ZnCuMn$_2$ in #123 was studied in DFT-PBEsol, where its net magnetic moment equals 0.00 μB per atom.
Within DFT-HSE06, β-Cu2P2O7 in C2/m (on the lattice of Mn2P2O7) is found to have a net magnetic moment of 0.18 μB per atom.
FeTe$_2$ in #194 was studied in SCAN, where its net magnetic moment equals 0.71 μB per atom.
WVO$_5$ in #38 was studied in DFT-PBE, where its net magnetic moment equals 0.12 μB per atom.
C15 Mn$_2$Zr was studied in LDA (VWN), where its net magnetic moment equals 0.41 μB per atom.
Zr$_2$FeCuO$_6$ in #146 was studied in DFT-PBE, where its net magnetic moment equals 0.50 μB per atom.
FeAgRbO$_2$ in #66 was studied in PBE+U, where its net magnetic moment equals 0.00 μB per atom.
α-quartz-type FePO4 in P3121 was studied in DFT-HSE06 (remark: not the ground state), where its net magnetic moment equals 0.83 μB per atom.
Fe$_2$Cr$_3$MgO$_8$ in #8 was studied in DFT-r2SCAN, where its net magnetic moment equals 0.43 μB per atom.
B2 ZnMn (biaxially strained by -0.8% in the (001) plane) was studied in optB88-vdW, where its net magnetic moment equals 0.00 μB per atom.
calcite-type VBO3 in R-3c (-0.5% biaxial strain in the (0001) plane) was studied in revPBE, where its net magnetic moment equals 0.40 μB per atom. In experiments on unstrained VBO3 (R-3c), the saturation moment per atom is 0.362 μB (single crystal, static magnetisation).
Ni$_2$FeMn in #99 was studied in DFT-PBE, where its net magnetic moment equals 1.01 μB per atom.
double perovskite MoCoBa$_2$O$_6$ (biaxially strained by +2% in the (001) plane) was studied in DFT (LDA), where its net magnetic moment equals 0.30 μB per atom.
Within DFT-r2SCAN, VBiO$_3$ in #160 is found to have a net magnetic moment of 0.40 μB per atom.
Within PBE+U, NaV6Au2O12 in P-3 is found to have a net magnetic moment of 0.43 μB per atom.
Within DFT-PBEsol, VN in #225 (constrained to the NbN lattice) (remark: doubtful) is found to have a net magnetic moment of 0.18 μB per atom.
InCr2Fe3O9 in Cmcm was studied in DFT-r2SCAN, where its net magnetic moment equals 0.07 μB per atom.
CoZrN$_2$ in #166 was studied in DFT (LDA) (remark: not the ground state), where its net magnetic moment equals 0.16 μB per atom.
CrAgOF$_3$ in #4 was studied in PBE+U, where its net magnetic moment equals 0.33 μB per atom.
Within LDA (VWN), a sheet of CrCl3 is found to have a net magnetic moment of 0.75 μB per atom.
Within DFT-PBE, ZnCoOS in #156 (biaxially strained by +1.2% in the (0001) plane) is found to have a net magnetic moment of 0.75 μB per atom.
Within DFT-PBE, CrWSb$_2$ in #187 (constrained to the WMoSb$_2$ lattice) is found to have a net magnetic moment of 0.73 μB per atom.
Within DFT (LDA), VSnS4 in P3m1 (-2.25% biaxial strain in the (0001) plane, other dimensions held) is found to have a net magnetic moment of 0.17 μB per atom.
Within DFT-PBE, SrBeTiPb2 in P4/nmm (+1.5% biaxial strain in the (001) plane, other dimensions held) (remark: doubtful) is found to have a net magnetic moment of 0.29 μB per atom.
Ga$_4$NiFeLa$_2$ in #38 (biaxially strained by +3.6% in the (001) plane) was studied in DFT-PBE, where its net magnetic moment equals 0.28 μB per atom.
ordered Hf$_{0.5}$Zr$_{0.5}$MoO$_4$ in #47 was studied in BLYP, where its net magnetic moment equals 0.33 μB per atom.
Ti$_2$NiMgO$_6$ in #146 was studied in PBEsol+U, where its net magnetic moment equals 0.20 μB per atom.
Ta7Fe3B8 in P6/mmm was studied in DFT-PBE, where its net magnetic moment equals 0.09 μB per atom.
Within PBE+D3(BJ), WV$_3$S$_8$ in #44 (constrained to the Mo$_3$WS$_8$ lattice) is found to have a net magnetic moment of 0.15 μB per atom.
MgFe2O4 in I41/amd (-2.4% uniaxial strain along [100]) was studied in SCAN, where its net magnetic moment equals 0.00 μB per atom. When unstrained MgFe2O4 (spinel, Fd-3m) is measured, the saturation moment per atom is 0.157 μB (extrapolated to 0 K).
Within DFT-r2SCAN, TiFe$_2$BaO$_6$ in #167 is found to have a net magnetic moment of 0.00 μB per atom.
Al$_2$NiCo in #123 (constrained to the CoPtAl$_2$ lattice) was studied in DFT-r2SCAN, where its net magnetic moment equals 0.24 μB per atom.